Computed values

At the r2SCAN meta-GGA level, Mn2PdZn (No. 123) shows a net magnetization of 0.00 μB/atom. Measurements on IrSbS (Pca21) find a volume of 18.23 Å³/atom (diffraction). According to PET-MAD-S 1.6+D3(BJ) (machine-learned potential), IrSbS (No. 31) has a V/N of 19.2 Å³ per atom. According to PET-OMat-S (machine-learned potential), Hf4AlGeC2 (No. 187) has a bulk modulus K of 142 GPa. At the rSCAN level, Bi4SSeTe4 (No. 12) (under 8 GPa) (remark: doubtful: the gap is so narrow that the bands may be crossed or inverted) shows a calculated Eg^dir of 0.083 eV. According to DFT-LDA, Pb2HfZrO6 (No. 123) has a V/N of 13.7 Å³ per atom. At the PET-OMAD-S (machine-learned potential) level, GeSiC (P3m1) shows a ΔHf of 0.33 eV/atom. According to r2SCAN meta-GGA, KAlRu2O6 (No. 44) ((001) plane strained biaxially by +1%, remaining dimensions unchanged) (remark: doubtful: the average over energy may be far from the value at the Fermi level itself, and can even change the other way) has a density of states N(E) averaged over approximately EF ± 0.2 eV of 0.583 states/eV per atom. At the DFT (PBE) level, Au4Cu2Pd3Sn3 (No. 156) shows a lattice parameter a of 4.152 angstrom, a lattice constant c of 16.24 angstrom, a crystallographic density Dx of 10.89 g/cm^3 and a mean nearest-neighbor separation of 2.616 angstrom. At the PBEsol+U level, SrCeO3 (P3m1) (-2% biaxial strain in the (0001) plane) (remark: doubtful) shows an electron band mass of 6.44 m_e. Measurements on unstrained NiCl2 (CdCl2 type, R-3m) find an ordered moment of 2.11 μB (for Ni). According to DFT-LDA, CdCl2-type NiCl2 ((0001) plane strained biaxially by -4.5%, remaining dimensions unchanged) has a highest spin moment of any atom of 1.350 μB, a ΔE vs. the undeformed cell of 38.39 meV atom⁻¹ and an average in-plane normal stress (+ tensile, − compressive) of -8.461 GPa. According to PET-OMat-S (machine-learned potential), Zr3MoSi4 (No. 6) has a bulk modulus K of 152 GPa. At the PBE+D3(BJ) level, TaMo3S8 (No. 187) ((0001)-plane biaxial strain: -1.5%) shows a V/N of 17.2 Å³ per atom. According to DFT (PBE), chalcopyrite MgSiAs2 (No. 122) (remark: doubtful) has a static εr of 12.5. According to PBE+D3(BJ), TiReS2Se2 (P-6m2) has a lattice parameter a of 3.309 angstrom, a lattice constant c of 11.72 angstrom, a crystallographic density Dx of 6.816 g/cm^3, a mean nearest-neighbor separation of 2.473 angstrom, a smallest first-neighbour distance of rhenium of 2.518 angstrom and a maximum first-shell bond length around rhenium of 2.518 angstrom. According to RPBE, a sheet of PbSnS2 (-0.75% biaxial strain in its plane) (remark: doubtful) has an electron affinity (EA) of 3.29 eV. According to MACE-MPA-0 (machine-learned potential), SrGeCO (No. 156) (cell parameters taken from SrSnCO) has a wavenumber of the lowest-lying optical phonon at the Brillouin zone centre (negative if imaginary) of 87.52 1/cm.